La2Mn2O5 (space group Pbam) was studied in HSE06, where its net magnetic moment equals 0.89 μB per atom.
Within PBE, C7 Lu5 Mn2 (space group Cmmm) is found to have a net magnetic moment of 0.00 μB per atom.
Within HSEsol, Al3 Fe5 (space group Im-3m) (+2% biaxial strain in the (001) plane, other dimensions held) is found to have a net magnetic moment of 1.62 μB per atom.
Within r2SCAN+rVV10, CaNiPt3S5O3 (space group Cm) (remark: not the ground state) is found to have a net magnetic moment of 0.15 μB per atom.
Within PBEsol, Co2 Cu3 Ni1 Sn2 (space group Pm) (-1% uniaxial strain along [001]) is found to have a net magnetic moment of 0.22 μB per atom.
Within r2SCAN+D3(BJ), VSSe (space group Cm) (spins alternating (010) planes) is found to have a net magnetic moment of 0.00 μB per atom.
Co1 V1 (space group Pm-3m) was studied in r2SCAN, where its net magnetic moment equals 0.98 μB per atom.
Br2 I1 V1 (space group Ama2) (spins up-up-down-down) was studied in rev-vdW-DF2, where its net magnetic moment equals 0.00 μB per atom.
Cr1 Na6 Ni5 O12 (space group P-1) was studied in r2SCAN, where its net magnetic moment equals 0.33 μB per atom.
Within SCAN, γ′-tetracobalt nitride is found to have a net magnetic moment of 1.32 μB per atom.
Within r2SCAN, NaTiSe2 (space group C2/c) is found to have a net magnetic moment of 0.25 μB per atom.
CrMoSi3C5 (space group R3m) was studied in r2SCAN, where its net magnetic moment equals 0.21 μB per atom.
Within PBEsol, Co4Pd3 (space group C2/m) (spins ferromagnetic) is found to have a net magnetic moment of 1.14 μB per atom.
Mn2Ir (space group Fd-3m) was studied in PBEsol, where its net magnetic moment equals 0.57 μB per atom.
Within HSE06, Fe1 Mn1 Pd2 (space group I4/mmm) (remark: not the ground state) is found to have a net magnetic moment of 2.11 μB per atom.
Within PBEsol, F6 Fe1 Ni1 (space group R-3) is found to have a net magnetic moment of 0.75 μB per atom.
Within r2SCAN, dinickel orthosilicate (Ni$_{2}$SiO$_{4}$) (space group Fd-3m) (at 10 GPa) is found to have a net magnetic moment of 0.57 μB per atom.
Mn2CoSn (space group F-43m) (at 20 GPa) was studied in HSE06 (remark: doubtful: the cells may be in different spin or electronic states, so their differences needn't come from the stated change), where its net magnetic moment equals 0.54 μB per atom. Experimentally, Mn2CoSn (F-43m) at ambient pressure has a saturation moment per atom of 0.745 μB (polycrystal, 5 K, SQUID).
Within LDA, Fe2 Mg1 Mn1 N1 (space group P4/mmm) (+2% biaxial strain in the (001) plane) is found to have a net magnetic moment of 0.69 μB per atom.
CeSn (space group I41/amd) was studied in PBEsol+SOC, where its net magnetic moment equals 0.24 μB per atom.
Cs2LiCrH6 (space group P-3m1) (spins alternating (10-11) planes) was studied in SOGGA, where its net magnetic moment equals 0.00 μB per atom.
Ca1 K2 Mn1 O8 V2 (space group P-3m1) was studied in N12, where its net magnetic moment equals 0.36 μB per atom.
Ba2 Co1 N1 Pt1 (space group P4/mmm) (on the lattice of Ca2CoPtN) was studied in TM (remark: doubtful), where its net magnetic moment equals 0.02 μB per atom.
Co1 Ni4 Sc1 (space group F-43m) was studied in PBEsol+SOC, where its net magnetic moment equals 0.50 μB per atom.